First-principles data

## barium niobium oxide (BaNb7O9) in P4/mmm, #123
r2SCAN results
V/N: 12.9 Å³ per atom
experiment: volume 12.86 Å³/atom (diffraction)

## barium calcium silicide (BaCaSi) in P4/nmm, #129
r2SCAN+rVV10 results
V/N: 33.3 Å³ per atom